Computed values

Formula  Space group  Case  Method  Remark  Result  expt.
RuNaF6  R-3  +1% biaxial strain in the (0001) plane  r²SCAN+rVV10  -  largest on-site spin moment 2.188 μ_B  -
Pb2FeKO6  R3  -  HSE06  not the ground state; doubtful: it relaxed to a cell whose proportions differ from the given one's by over 8%  largest on-site spin moment 2.704 μ_B  -
HgMn3S2Se2  R3m  -  r²SCAN  not the ground state  largest on-site spin moment 4.545 μ_B  -
AgMn2GaSe4  I-42m  -  AM05  not the ground state  largest on-site spin moment 4.283 μ_B  -
NiPtF6  R-3  +0.75% biaxial strain in the (10-10) plane  HSE06  -  largest on-site spin moment 1.805 μ_B; strain energy Es 0.402 meV/atom; mean biaxial stress (tension positive) 0.682 GPa  -
hexagonal perovskite cesium vanadium trichloride  -  -  WC  not the ground state  largest on-site spin moment 2.430 μ_B  ordered moment = 1.97 μB (for V, neutron diffraction)
ZrMn2O6  P-31m  -  r²SCAN0  not the ground state  largest on-site spin moment 2.934 μ_B  -
AgO2F6  P-1  at 1 GPa  r²SCAN+D3(BJ)  -  largest on-site spin moment 0.330 μ_B  -
RuLiF6  P312  +2.4% biaxial strain in the (0001) plane  PBEsol  -  largest on-site spin moment 1.717 μ_B; strain energy Es 2.212 meV/atom; mean biaxial stress (tension positive) 1.153 GPa  -
O (oxygen)  P42/mnm  at 4.5 GPa  LDA  -  largest on-site spin moment 0.533 μ_B  -
RbNiAsF6  P3  -  r²SCAN  -  largest on-site spin moment 1.729 μ_B  -
FeAs2O  Pmc21  -3.6% uniaxial strain along [100]  M08-HX  -  largest on-site spin moment 3.656 μ_B  -